{"formula": "InGaAlP3", "sg": "Imm2, No. 44", "case": "+3% (001) biaxial strain", "xc": "GFN1-xTB (tight binding)", "mean atomic volume [Å3/atom]": 23.7}
{"formula": "Ruddlesden-Popper Sr3Mo2O7", "sg": "I4/mmm, No. 139", "xc": "PBEsol", "mean atomic volume [Å3/atom]": 13.2}
{"formula": "ordered LiTa0.5Nb0.5O3", "sg": "R3, No. 146", "xc": "PBE", "mean atomic volume [Å3/atom]": 10.8}
{"formula": "Rb2PdAgF6", "sg": "I4/mmm, No. 139", "case": "-1% [001] uniaxial strain", "xc": "PET-MAD-S 1.6 (machine-learned potential)", "mean atomic volume [Å3/atom]": 16.2}
{"formula": "CoNi3Si4", "sg": "Pmc21", "case": "+1.6% biaxial strain in the (001) plane", "xc": "SevenNet-l3i5 (machine-learned potential)", "mean atomic volume [Å3/atom]": 12.3}
{"formula": "ordered CdSe0.5Te0.5", "sg": "R3m, No. 160", "xc": "WC", "mean atomic volume [Å3/atom]": 30.9}
{"formula": "PbSi6C7", "sg": "R3m, No. 160", "case": "-0.5% (0001) biaxial strain", "xc": "PBEsol", "mean atomic volume [Å3/atom]": 11.2}
{"formula": "cubic BAs", "sg": "F-43m", "xc": "GFN1-xTB (tight binding)", "mean atomic volume [Å3/atom]": 13.1, "observed": "volume 13.63 Å³/atom (diffraction)"}
{"formula": "Pd3NiGe4", "sg": "Pm", "case": "at 5 GPa", "xc": "PBEsol", "mean atomic volume [Å3/atom]": 14.7}
{"formula": "TiNbO4", "sg": "I-4m2, No. 119", "xc": "MACE-MPA-0 (machine-learned potential)", "mean atomic volume [Å3/atom]": 12.5}
{"formula": "27R-SiC", "sg": "R3m, No. 160", "case": "+0.8% [11-20] uniaxial strain", "xc": "Vashishta (force field)", "mean atomic volume [Å3/atom]": 10.3, "observed": "unstrained SiC (27-layer polytype, R3m): volume 10.34 Å³/atom (diffraction)"}
{"formula": "TiTaMo2", "sg": "Imm2, No. 44", "case": "+3% (100) biaxial strain", "xc": "SevenNet-0 (machine-learned potential)", "mean atomic volume [Å3/atom]": 16.9}